Calculated properties

Task: estimate the GGA-PBEsol result for Ca2MnN2 [C2/m] (remark: not the ground state).
Answer: average distance from Mn to its 3 nearest neighbors 1.806 Å

Q: What does r²SCAN give for SrBi2Ga2O7 [R32]?
A: The wavenumber of the lowest-lying optical phonon at the Brillouin zone centre (negative if imaginary) is -55.72 cm⁻¹, the mean electronic dielectric constant ε∞ is 3.586, the long-wavelength index of refraction (isotropic average) is 1.894 and the birefringence Δn (ne − no) is -0.165.

Q: What does r²SCAN+D3(BJ) give for δ-gallium(II) selenide (uniaxial strain ε = -1% along [11-20]) (remark: without LO-TO splitting)?
A: The highest-frequency Γ mode without LO–TO splitting is 312 cm⁻¹.
Measurements on unstrained GaSe (ε, P-6m2) find a highest zone-centre phonon of 308 cm⁻¹ (298 K, A1' mode, Raman).

Task: estimate the mTASK result for fluorite calcium difluoride (uniaxial strain ε = +0.75% along [110]).
Answer: theoretical smallest valence-to-conduction band gap at the same k-point 11.28 eV
Experiment gives unstrained CaF2 (Fm-3m) a smallest direct gap of 12.1 eV (far-UV reflectance).

Task: estimate the WC result for barium monoxide [F-43m].
Answer: volume 26 A^3/atom

Task: estimate the HSE06+D3 result for H5NBr2 [Imm2] (on the lattice of H5NCl2) (remark: without LO-TO splitting).
Answer: highest-frequency Γ mode without LO–TO splitting 3341 cm⁻¹

Task: estimate the PET-OMat-S (machine-learned potential) result for FeGa [Pm-3m].
Answer: longitudinal sound speed in the polycrystalline material 5.286 km/s, polycrystalline shear wave velocity 2.555 km/s and Debye temperature from elastic constants 372.3 K

Task: estimate the optB88-vdW result for BaPtAu4 [Cmmm] (at p = 1 GPa).
Answer: electronic DOS in a window of about ±0.2 eV centered on the Fermi energy 0.298 states/eV per atom

Q: What does GGA-PBEsol give for K2SrZn2S4 [C2/m] (remark: without LO-TO splitting)?
A: The highest-frequency Γ mode without LO–TO splitting is 324 cm⁻¹.

Q: What does AM05 give for Zn2Mg2SeTe3 [R3m] (uniaxial strain ε = -1% along [11-20])?
A: The strain energy is 0.531 meV/atom and the σ (uniaxial, tension positive) is -0.571 GPa.

Task: estimate the HSE06 result for scandium sesquitelluride [C2/c].
Answer: theoretical smallest valence-to-conduction band gap at the same k-point 0.981 eV

Task: estimate the r²SCAN result for CoPtGeSi [Pmc2_1].
Answer: volume 14 A^3/atom